Computed values

* V2P4S13 (P-1): r2SCAN+rVV10 volume 23.3 Å³/atom [experiment: volume = 23.14 Å³/atom (diffraction)]